Within DFT-PBEsol, K₃SbSe₃ in R3m is found to have a static permittivity of 9. AcCsSeTe in R3m was studied in DFT-r2SCAN, where its static permittivity equals 11. Within DFT-PBEsol, aluminum vanadate in P2/c is found to have a static permittivity of 33. BiLaO₂Se in I4mm was studied in DFT-PBEsol, where its static permittivity equals 42. Within DFT-r2SCAN, ordered Mg₀.₄Cd₀.₆S in Imm2 ((100) biaxial strain, ε = +2%) is found to have a static permittivity of 8. Within DFT-r2SCAN, Cd₃Be₂STe₄ in Imm2 is found to have a static permittivity of 11. Ba6MgZnSe8 in R32 was studied in DFT-PBEsol, where its static permittivity equals 13. In₂B₃N₅ in I4̄m2 (external pressure of 2 GPa) was studied in DFT-PBEsol (remark: doubtful: two programs disagree under PBEsol), where its static permittivity equals 19. Within DFT-PBEsol, KRbPdO2 in C2/m is found to have a static permittivity of 10. ordered Si₀.₅Ge₀.₅O₂ in Cc ((001) biaxial strain, ε = +1.6%) was studied in DFT-PBEsol, where its static permittivity equals 5. Within DFT-PBEsol, ordered Sr₂AsBr₀.₅I₀.₅ in R3̄m is found to have a static permittivity of 13. AgCd2InS4 in I-42m was studied in DFT-PBEsol (remark: doubtful), where its static permittivity equals 11. Within DFT-r2SCAN, ordered Mg₀.₅Cd₀.₅Be₂Te₃ in P3 is found to have a static permittivity of 9. M'-lutetium tantalate was studied in r2SCAN+D3(BJ), where its static permittivity equals 17. Experimentally, LuTaO4 (P2/c) has a static permittivity of 16.2 (M'-type fergusonite, P2/a, ceramic, 300 K, infrared reflectivity fit). InBa₂O₃F in P4/nmm ((001) biaxial strain, ε = +1%) was studied in DFT-PBEsol, where its static permittivity equals 30. Within r2SCAN+D3(BJ)-ATM, silica in P2₁/c ((001) biaxial strain, ε = -2.4%) is found to have a static permittivity of 4. In the lab, unstrained SiO2 (amorphous, vitreous silica) shows a static permittivity of 4. PbLi₂GeTe₂SSe in Cm was studied in DFT-PBEsol (remark: doubtful), where its static permittivity equals 30. Cs2Rb2OAt2 in I4/mmm was studied in r2SCAN+D3(BJ), where its static permittivity equals 7. Within N12, SiN2 in Pa-3 (-1% uniaxial strain along [111]) is found to have a static permittivity of 11. 2H-SiC in P63mc was studied in DFT-PBEsol, where its static permittivity equals 11. Experimentally, SiC (phase not stated) has a static permittivity of 9.6 (table mostly at 300 K). scheelite-type yttrium orthovanadate in I4₁/a (-3% biaxial strain parallel to (100), zero out-of-plane strain) was studied in DFT-r2SCAN, where its static permittivity equals 15. When unstrained YVO4 (I41/amd) is measured, the static permittivity is 11.03 (polycrystal, microwave TE01δ resonator). Within r2SCAN+D3(BJ), MgRb₂CsBr₅ in Immm ((100) biaxial strain, ε = -1.5%) is found to have a static permittivity of 6. YAsO3 in R3m was studied in r2SCAN+D3(BJ)-ATM, where its static permittivity equals 7. BaSrAl3GaO8 in P3 was studied in DFT-PBEsol, where its static permittivity equals 15. Within DFT-PBEsol, strontium plumbate in C2/m (remark: doubtful) is found to have a static permittivity of 13. Within DFT-PBEsol, strontium pyroantimonate in Imma ((001) biaxial strain, ε = -2.4%) is found to have a static permittivity of 15. Within DFT-PBEsol, Zn3SeTeS in Cc (remark: doubtful) is found to have a static permittivity of 11. RaGaO6I in P312 was studied in r2SCAN+D4, where its static permittivity equals 9. Within DFT-r2SCAN, monoclinic BaCO3 in P21/m (at 8 GPa) is found to have a static permittivity of 9. Experimentally, BaCO3 (witherite, Pnma) at ambient pressure has a static permittivity of 8.53 (at 1 MHz). Within DFT-r2SCAN, ordered Hf₀.₅Zr₀.₅O₂ in Pmn2₁ (-1.5% strain applied along the [100] axis) is found to have a static permittivity of 26. Measurements on Hf0.5Zr0.5O2 (alloy, mixed orthorhombic/tetragonal) find a static permittivity of 61 (298 K, 10 nm ALD film, oxygen-deficient (0.1 s ozone dose), 1 kHz, zero bias, small-signal capacitance). Within DFT-r2SCAN, ordered MgS₀.₆Se₀.₄ in Cm is found to have a static permittivity of 6. Within r2SCAN+D4, ordered K₀.₅Na₀.₅Mg₀.₂₅Zn₀.₇₅P in Fmm2 is found to have a static permittivity of 14.